{"compound": "ZrHf₂O₆", "space_group": "C222, #21", "method": "GGA-PBE", "formation energy [eV per atom]": -3.27}
{"compound": "ordered Mg₀.₄Zn₀.₆O", "space_group": "Imm2, #44", "method": "GGA-PBEsol", "mean electron effective mass [electron masses]": 0.24}
{"compound": "ZnMnPO₅", "space_group": "C2/c, #15", "method": "r²SCAN", "largest spin moment on one atom [μB]": 3.780}
{"compound": "SnNb₂S₆", "space_group": "P3̄m1, #164", "system": "constrained to the SnPt₂S₆ lattice", "method": "rev-vdW-DF2", "remark": "without LO-TO splitting", "highest zone-center phonon frequency [cm⁻¹]": 355}
{"compound": "InGaSSe", "space_group": "R3m, #160", "system": "uniaxial strain ∥ [112̄0]: +3%, transverse dimensions constant", "method": "r2SCAN+D3(BJ)", "mean electron effective mass [electron masses]": 0.15}
{"compound": "Cd3Zn2O5", "space_group": "R-3m", "system": "-1% uniaxial strain along [0001]", "method": "PET-MAD-S 1.6 (machine-learned potential)", "energy relative to the unstrained cell [meV/atom]": 0.645, "uniaxial stress, positive in tension [GPa]": -1.770}
{"compound": "PbBrI", "space_group": "P3m1, #156", "system": "ε_biax = +1.6% in the (0001) plane", "method": "r2SCANh", "calculated smallest direct gap [eV]": 3.267}
{"compound": "Au9HgSn2", "space_group": "C2", "system": "+1% biaxial strain in the (001) plane", "method": "r²SCAN", "lattice constant a [Å]": 9.176, "lattice constant b [Å]": 5.272, "lattice constant c [Å]": 9.811, "density [g/cm³]": 16.15, "mean distance to the nearest neighbour [Å]": 2.871, "shortest distance from Sn to its first shell of neighbours [Å]": 2.866}
{"compound": "HfTi₂Ta₂N₅", "space_group": "R3m, #160", "method": "MACE-MPA-0 (machine-learned potential)", "remark": "without LO-TO splitting", "highest zone-center phonon frequency [cm⁻¹]": 534}
{"compound": "K₃TaO₈", "space_group": "I4̄2m, #121", "system": "ε_biax = -1.5% in the (001) plane", "method": "WC", "mean electron effective mass [electron masses]": 1.54}
{"compound": "Hf₂NbO₆", "space_group": "P3̄m1, #164", "system": "under uniaxial strain of +0.75% in the [11̄00] direction", "method": "GGA-PBEsol", "calculated band gap [eV]": 0.00}
{"compound": "MoSSe", "system": "sheet, +3% biaxial strain in its plane", "method": "Stillinger-Weber (force field)", "energy relative to the unstrained cell [meV/atom]": 20.26, "mean in-plane stress, positive in tension [N/m]": 3.362}
{"compound": "ReO3-type AlF₃", "system": "ε_biax = +1% in the (001) plane", "method": "GW (G0W0 from PBE)", "calculated band gap [eV]": 12.27, "experimental value": "unstrained AlF3 (R-3c): band gap 11.0 eV (approximate value)"}
{"compound": "In₃GaSe₃S", "system": "two-dimensional crystal, ε_biax = -1.2% in plane", "method": "HSE06@PBE", "calculated smallest direct gap [eV]": 2.767}
{"compound": "cubic SrTiO₃", "space_group": "Pm3̄m, #221", "system": "under uniaxial strain of +1.5% in the [111] direction", "method": "HSE", "calculated smallest direct gap [eV]": 3.699, "experimental value": "unstrained SrTiO3 (cubic perovskite, Pm-3m): smallest direct gap 3.75 eV (Γ-Γ)"}
{"compound": "Cd₆Se₅Te", "space_group": "Cm, #8", "system": "ε_biax = -1.6% in the (100) plane", "method": "DFT-LDA", "volume [Å³ per atom]": 27.9}
{"compound": "Zn₂SnSiO₆", "space_group": "P2₁/c, #14", "method": "SevenNet-0 (machine-learned potential)", "remark": "without LO-TO splitting", "highest zone-center phonon frequency [cm⁻¹]": 746}
{"compound": "B₃NP₂", "space_group": "P3m1, #156", "system": "uniaxial strain ∥ [112̄0]: +1.5%, transverse dimensions constant", "method": "HSE06@PBE", "calculated band gap [eV]": 1.28}
{"compound": "Pd", "method": "GGA-PBEsol", "volume [Å³ per atom]": 14.5, "experimental value": "volume 14.71 Å³/atom (diffraction)"}
{"compound": "NbNBr", "space_group": "Pmn21", "system": "+1.5% uniaxial strain along [100], other dimensions held", "method": "r2SCAN+D3(BJ)", "density of states within about 0.2 eV of the Fermi level [states/eV per atom]": 0.423, "energy relative to the unstrained cell [meV/atom]": 2.317, "uniaxial stress, positive in tension [GPa]": 2.280}
{"compound": "Hf₃Zr₃Al₆C₁₀", "space_group": "P3̄m1, #164", "system": "under uniaxial strain of -2% in the [0001] direction", "method": "GGA-PBEsol", "lattice constant a [Å]": 3.336, "lattice constant c [Å]": 26.84, "density [g/cm³]": 7.001, "mean distance to the nearest neighbour [Å]": 2.122, "shortest distance from Al to its first shell of neighbours [Å]": 1.927, "longest distance from Al to its first shell of neighbours [Å]": 2.049}
{"compound": "RuCoPt2Si8", "space_group": "P2/m", "method": "PET-OMat-S (machine-learned potential)", "lowest optical phonon at the zone centre (negative if imaginary) [cm⁻¹]": 67.22}
{"compound": "InBiF4", "space_group": "Cmmm", "method": "SevenNet-l3i5 (machine-learned potential)", "formation energy [eV per atom]": -2.16}
{"compound": "BiScO₃", "space_group": "P4mm, #99", "system": "under 8 GPa", "method": "MACE-MPA-0 (machine-learned potential)", "volume [Å³ per atom]": 13.8, "experimental value": "BiScO3 (C2) at ambient pressure: volume 13.73 Å³/atom (diffraction)"}